Within DFT (PBEsol), Zn5Hg2O7 (space group I-4m2, #119) is found to have a density of 7.582 g/cm³, a mean distance to the nearest neighbour of 2.027 Å, a lattice constant a of 3.271 Å, a lattice constant c of 34.40 Å and a mean distance from the O site to its 4 nearest neighbours of 2.051 Å.

Within r2SCAN meta-GGA, W3Zn3O8 (space group R-3m) is found to have a density of 9.530 g/cm³, a mean distance to the nearest neighbour of 1.977 Å, a lattice constant a of 5.604 Å, a lattice constant c of 16.83 Å and a mean distance from the W site to its 6 nearest neighbours of 2.099 Å.

ordered YAs0.5P0.5 (space group P4/mmm, #123) was studied in r2SCAN meta-GGA, where its density equals 4.947 g/cm³, its mean distance to the nearest neighbour equals 2.877 Å, its lattice constant a equals 4.068 Å, its lattice constant c equals 5.754 Å and its mean distance from the P site to its 6 nearest neighbours equals 2.877 Å.

Within r2SCAN meta-GGA, BiGa2SbO8 (space group Immm, #71) is found to have a density of 7.334 g/cm³, a mean distance to the nearest neighbour of 1.996 Å, a lattice constant a of 6.297 Å, a lattice constant b of 6.472 Å, a lattice constant c of 6.646 Å and a mean distance from the Ga site to its 6 nearest neighbours of 1.995 Å.

WLaO4 (space group I4_1/a, #88) was studied in r2SCAN meta-GGA, where its density equals 7.483 g/cm³, its mean distance to the nearest neighbour equals 1.956 Å, its lattice constant a equals 5.449 Å, its lattice constant c equals 11.56 Å and its mean distance from the La site to its 8 nearest neighbours equals 2.514 Å.

WBaO3 (space group Pm-3m, #221) was studied in DFT (PBEsol), where its density equals 9.411 g/cm³, its mean distance to the nearest neighbour equals 2.178 Å, its lattice constant a equals 4.024 Å and its mean distance from the Ba site to its 12 nearest neighbours equals 2.845 Å.

Within r2SCAN meta-GGA, In2Cu4TiSc (space group I4mm, #107) is found to have a density of 7.474 g/cm³, a mean distance to the nearest neighbour of 2.670 Å, a lattice constant a of 6.406 Å and a lattice constant c of 12.49 Å.

Within r²SCAN+rVV10, IrTeBr (space group P3m1) is found to have a density of 8.595 g/cm³, a mean distance to the nearest neighbour of 2.613 Å, a lattice constant a of 3.798 Å, a lattice constant c of 6.182 Å and a mean distance from the Ir site to its 6 nearest neighbours of 2.630 Å.

In experiments on unstrained Li2ZnTi3O8 (ordered spinel, P4332), the density is 3.97 g/cm³ (X-ray density). Within r2SCAN meta-GGA, Li2ZnTi3O8 (space group P213) (-1.6% biaxial strain in the (001) plane) is found to have a density of 4.070 g/cm³, a mean distance to the nearest neighbour of 1.909 Å, a shortest distance from Ti to its first shell of neighbours of 1.853 Å, a longest distance from Ti to its first shell of neighbours of 2.089 Å and a strain normal to the (001) plane of 1.693 %.

Within rVV10, GaNCl (space group C2/m) is found to have a density of 2.508 g/cm³, a mean distance to the nearest neighbour of 2.170 Å, a lattice constant a of 5.901 Å, a lattice constant b of 5.896 Å, a lattice constant c of 9.494 Å and a β of the conventional cell of 107.2 °.

Within r2SCAN meta-GGA, Cu2CdSnO4 (space group Imm2) (remark: not the ground state) is found to have a density of 5.544 g/cm³, a mean distance to the nearest neighbour of 1.991 Å, a lattice constant a of 5.476 Å, a lattice constant b of 5.511 Å, a lattice constant c of 8.381 Å and a mean distance from the Cu site to its 4 nearest neighbours of 1.938 Å.

Within r2SCAN meta-GGA, AlZnRhIr (space group P-43m, #215) is found to have a density of 12.07 g/cm³, a mean distance to the nearest neighbour of 2.574 Å and a lattice constant a of 5.974 Å.

AlBN2 (space group P3m1, #156) was studied in DFT (PBEsol), where its density equals 3.327 g/cm³, its mean distance to the nearest neighbour equals 1.641 Å, its lattice constant a equals 2.851 Å, its lattice constant c equals 4.665 Å and its mean distance from the Al site to its 4 nearest neighbours equals 1.823 Å.

Within r2SCAN meta-GGA, GaIr (space group Pnma, #62) is found to have a density of 14.66 g/cm³, a mean distance to the nearest neighbour of 2.546 Å, a lattice constant a of 6.161 Å, a lattice constant b of 2.958 Å, a lattice constant c of 6.512 Å and a mean distance from the Ga site to its 8 nearest neighbours of 2.613 Å.

He (space group Fm-3m) (at 4.5 GPa) was studied in HSE06+D3, where its density equals 0.806 g/cm³.

Within r2SCAN meta-GGA, ReNiS4 (space group Cmmm, #65) is found to have a density of 6.066 g/cm³, a mean distance to the nearest neighbour of 2.289 Å, a lattice constant a of 7.490 Å, a lattice constant b of 7.594 Å, a lattice constant c of 3.591 Å and a mean distance from the Ni site to its 6 nearest neighbours of 2.291 Å.

Within r2SCAN meta-GGA, CdH2 (space group P42/mnm) is found to have a density of 5.433 g/cm³, a lattice constant a of 4.732 Å, a lattice constant c of 3.124 Å and a mean distance from the Cd site to its 6 nearest neighbours of 2.044 Å.

Within DFT (PBEsol), CuAgRb2Te2 (space group P-6m2, #187) is found to have a density of 5.188 g/cm³, a mean distance to the nearest neighbour of 3.008 Å, a lattice constant a of 4.600 Å, a lattice constant c of 10.44 Å and a mean distance from the Rb site to its 12 nearest neighbours of 3.723 Å.

In the lab, ZnSnN2 (Pna21) shows a = 5.954 Å (film, synchrotron XRD, on the paper's own axes). orthorhombic ZnSnN2 (space group Pna21) was studied in r2SCAN meta-GGA, where its density equals 6.517 g/cm³, its mean distance to the nearest neighbour equals 2.051 Å, its lattice constant a equals 5.855 Å, its lattice constant b equals 6.738 Å, its lattice constant c equals 5.480 Å and its mean distance from the Sn site to its 4 nearest neighbours equals 2.070 Å.

Experiment gives NaZnBi (P4/nmm) a = 4.511, c = 7.597 Å (single crystal, single-crystal X-ray diffraction). Within r2SCAN meta-GGA, NaZnBi (space group P4/nmm) is found to have a density of 6.411 g/cm³, a mean distance to the nearest neighbour of 2.996 Å, a lattice constant a of 4.527 Å, a lattice constant c of 7.517 Å and a mean distance from the Na site to its 9 nearest neighbours of 3.320 Å.

lithium aluminum selenide (space group Cm, #8) was studied in HSE06 hybrid DFT, where its density equals 3.447 g/cm³ and its mean distance to the nearest neighbour equals 2.357 Å.

Within r2SCAN meta-GGA, Al4GaN4As (space group I-4m2) is found to have a density of 4.104 g/cm³, a mean distance to the nearest neighbour of 1.970 Å, a lattice constant a of 3.268 Å, a lattice constant c of 23.38 Å and a mean distance from the Al site to its first shell of neighbours of 1.923 Å.

C6H2F4O2 (space group P21/c) (+3% biaxial strain in the (010) plane) was studied in r²SCAN+D3(BJ), where its density equals 2.035 g/cm³, its mean distance to the nearest neighbour equals 1.239 Å and its strain normal to the (010) plane equals -3.673 %.

MnMoCrV (space group P4_2/mmc, #131) was studied in DFT (PBEsol), where its density equals 8.470 g/cm³, its mean distance to the nearest neighbour equals 2.528 Å, its lattice constant a equals 4.130 Å, its lattice constant c equals 5.836 Å and its mean distance from the Cr site to its 8 nearest neighbours equals 2.528 Å.